Q: What does r²SCAN give for zinc on the platinum site in Pt2Al3 in P-3m1 (3.57% Zn)?
A: The lattice constant a is 4.216 Å, the lattice constant c is 5.186 Å, the mean distance from the doped site to its 11 nearest neighbours is 2.734 Å and the change in volume per atom is 0.143 %.

Task: estimate the GGA-PBEsol result for U2CrN3 in Immm.
Answer: lattice constant a 3.242 Å, lattice constant b 3.678 Å and lattice constant c 12.14 Å
In experiments on it, a = 3.308 Å (X-ray powder diffraction, on the paper's own axes).

Task: estimate the r²SCAN result for tantalum on the hafnium site in HfSb2 in P4/nmm (1 in 8).
Answer: lattice constant a 4.112 Å, lattice constant c 8.521 Å, mean distance from the doped site to its 9 nearest neighbours 3.018 Å and change in volume per atom -0.869 %

Task: estimate the rVV10 result for In3Te4 in R-3m.
Answer: lattice constant a 4.396 Å and lattice constant c 40.59 Å
As measured, it has a = 4.27, c = 40.9 Å (hR7).